First-principles data

When InGa₂Al₃As₆ (space group R3, rhombohedral) is calculated with LDA, the formation enthalpy is -0.36 eV atom⁻¹.

We ran LDA on VMoO₅ (space group P4/n, tetragonal) and found that its density of states N(E) averaged over approximately EF ± 0.4 eV is 0.245 states/eV per atom, its electron spin polarization in an energy window around EF is 22.01 % and its maximum site-projected spin moment is 0.400 μ_B. In the lab, VMoO5 (P4/n) shows an ordered moment of 0.41 μB (for V, 2 K, neutron powder diffraction).

We ran PET-MAD-S 1.6+D3(BJ) (machine-learned potential) on CFN (space group I4mm, tetragonal) and found that its min. optical phonon freq. at Γ (imag. as negative) is 125.9 1/cm.

We ran PBEsol on WTi2Al3 (space group Amm2) (+2.4% uniaxial strain along [001], other dimensions held) and found that its density of states N(E) averaged over approximately EF ± 0.2 eV is 0.725 states/eV per atom, its strain-induced change in total energy is 5.371 meV per atom and its longitudinal stress in uniaxial tension (+) or compression (−) is 4.784 GPa.

When W₂Ir₄CuNi (space group P4/nmm, tetragonal) is calculated with r²SCAN, the cell volume per atom is 13.9 A^3/atom.

We ran PET-OMat-S (machine-learned potential) on FePt₂Ni (space group I4/mmm, tetragonal) and found that its compression modulus is 196 GPa.

When PbH₃Br (space group Cmc2₁, orthorhombic) is calculated with rVV10 (remark: doubtful), the hole effective mass mh* harmonically averaged over directions is 1.004 m0.

We ran r²SCAN on Al₅PAs₄ (space group R-3m, rhombohedral) and found that its theoretical density is 4.359 g/cc, its mean nearest-neighbour (NN) spacing is 2.593 angstrom, its unit cell dimension a is 3.676 angstrom, its unit-cell parameter c is 45.47 angstrom and its mean bond length between the Al site and its 6 nearest neighbours is 2.608 angstrom.

When CdPb₃S₃Se (space group R3m, rhombohedral) is calculated with HSE06, the calculated smallest direct gap is 1.136 eV.

When V4Co5Sb5 (space group I-4) is calculated with PET-OMat-S (machine-learned potential) (remark: without LO-TO splitting), the top zone-centre optical mode is 320 1/cm.

When C₁₀H₄Cl₄N₂O₂ (space group C2/c, monoclinic) is calculated with r2SCAN+D3(BJ), the min. optical phonon freq. at Γ (imag. as negative) is 24.08 1/cm.

When HfAu₄Zn (space group C2/m, monoclinic) is calculated with PBEsol, the unit cell dimension a is 9.265 angstrom, the lattice constant b is 3.544 angstrom, the unit-cell parameter c is 6.604 angstrom, the theoretical density is 16.73 g/cc, the mean nearest-neighbour (NN) spacing is 2.763 angstrom and the lattice parameter β (conventional cell) is 109.2 °.